Nb2Hf2C3 (C2/m, no. 12) by r2SCAN -> electrons per atom (filled shells, Hf 5d) 2.9, electrons per atom (filled shells, Nb 4d) 4.0, band centre from the Fermi level (filled shells, Nb 4d) -3.18 eV, electrons per atom (filled shells, C 2p) 3.3, band centre from the Fermi level (filled shells, C 2p) -3.87 eV
Co3Mn (Fm-3m, no. 225) by r2SCAN -> magnetisation 2.30 T, spin polarisation at Fermi level -55 %; vs experimental value: Co0.75Mn0.25 (alloy, Fm-3m): saturation moment per atom 0.5 μB (magnetisation)
AuGeSe (Pca2_1, no. 29) by r2SCAN -> elastic constant (C44) 23.0 GPa, elastic constant (C55) 19.7 GPa, elastic constant (C66) 22.8 GPa
Zn4MoTi (F-43m, no. 216) by r2SCAN -> absorption of a small sphere in water (400 to 700 nm) 12 μm²/μm³, absorption of a small sphere in water (700 to 1350 nm) 4.3 μm²/μm³
Zn5Au2Cu5 (C2/m, no. 12) by r2SCAN -> states at the Fermi level per eV per atom of its element (Cu 3d) 0.079, states at the Fermi level per eV per atom of its element (Au 5d) 0.061, states at the Fermi level per eV per atom of its element (Zn 3d) 0.006
C17H19MnO2 (P-1) by r²SCAN+rVV10 -> electrons per atom (filled shells, O 2p) 4.5, band centre from the valence band top (filled shells, O 2p) -6.06 eV
Zn6Ni7Ge2 (Fd-3m, no. 227) by r2SCAN -> field gradient Vzz (Ge) 9.52 ×10²¹ V/m², field gradient's asymmetry (Ge) 0.00, quadrupole coupling size (Ge) 45.1 MHz, highest NQR line (Ge) 7.52 MHz
AgPt8Rh2 (C2/m, no. 12) by r2SCAN -> net moment 0.38 μB/atom
OsRb3Cs2O6 (C2/m, no. 12), osmium-189 Mössbauer spectra by r2SCAN -> isomer shift against a source of ¹⁸⁹Ir (Os) -1.62 mm/s
Co3ScSi7 (R-3c, no. 167) by r2SCAN -> nearest neighbours (Co–Si) 2.29 Å, nearest neighbours (Sc–Co) 2.89 Å
PbKPSe4 (P2_1/m, no. 11) by r²SCAN+rVV10 -> energy above hull 0.0 meV/atom, cohesive energy 3.29 eV/atom, density 4.91 g/cm³, formation energy with spin-orbit coupling -0.627 eV/atom
Li3Cr2TiS6 (C2/m) by r²SCAN shifted to the HSE06 gap -> refractive index at long wavelengths 2.72, electronic permittivity 7.41, refractive index at 589 nm 3.21, birefringence at long wavelengths 0.524, birefringence at 589 nm 0.904, onset of direct absorption at 1 per μm 1.92 eV
SrMg2Ge (P4/nmm) by r2SCAN -> absorption of a small sphere in water (400 to 700 nm) 12 μm²/μm³, absorption of a small sphere in water (700 to 1350 nm) 7.4 μm²/μm³
TcCs2Br6 (Fm-3m, no. 225) by r²SCAN+rVV10 shifted to the HSE06 gap -> refractive index at long wavelengths 2.04, electronic permittivity 4.15, refractive index at 589 nm 2.17, onset of direct absorption at 1 per μm 2.99 eV, calculated onset above band gap 0.26 eV, onset of direct absorption at 10 per μm 3.04 eV
Ni4Y2Ge3Si (P-4m2, no. 115) by r2SCAN -> states at the Fermi level per eV per atom of its element (Y 4d) 0.61, states at the Fermi level per eV per atom of its element (Ni 3d) 0.58, states at the Fermi level per eV per atom of its element (Ge 4s) 0.023, states at the Fermi level per eV per atom of its element (Ge 4p) 0.35, states at the Fermi level per eV per atom of its element (Si 3p) 0.21
CaMgS2 (R-3m) by r²SCAN + SOC -> valence split off energy 0.090 eV, valence spin splitting 0.00 meV, valence spin splitting coefficient α 0.00 eV Å, conduction spin splitting 0.00 meV, conduction spin splitting coefficient α 0.00 eV Å
Y3ScS6 (P21/m) by HSE06 -> calculated least direct gap 1.85 eV, calculated band gap with spin-orbit coupling 1.84 eV
Y2RuGa2 (C2/m) by r2SCAN -> shear modulus 29.3 GPa, Young's modulus 79.0 GPa, Poisson ratio 0.35, density 6.60 g/cm³, hydrostatic bulk modulus 83.7 GPa, universal anisotropy index 4.6
SrSO4 (I4_1/a, no. 88) by r2SCAN -> energy of formation -2.39 eV/atom; vs experimental value: SrSO4 (Pnma): formation enthalpy -1450 kJ/mol (at 298 K)
Co24Fe5 (I-43m, no. 217) by r2SCAN -> bulk modulus 210 GPa
PbCu4Se4O12Br2 (C2/c, no. 15) by r2SCAN -> energy of formation -0.83 eV/atom
TiBa2S4 (P2_1/c, no. 14) by r²SCAN+rVV10 -> elastic constant (C11) 50.4 GPa, elastic constant (C12) 32.9 GPa, elastic constant (C13) 27.1 GPa, elastic constant (C22) 61.1 GPa, elastic constant (C23) 27.2 GPa, elastic constant (C33) 76.5 GPa
C8H6CrO3 (P2_1/c, no. 14) by r²SCAN+rVV10 -> nearest neighbours (H–C) 1.08 Å, nearest neighbours (C–O) 1.16 Å, nearest neighbours (Cr–H) 1.58 Å
MgZn2In (P4/mmm) by r2SCAN -> mean Bader basin volume (Mg) 6.4 Å³, mean Bader basin volume (Zn) 20.6 Å³, mean Bader basin volume (In) 25.7 Å³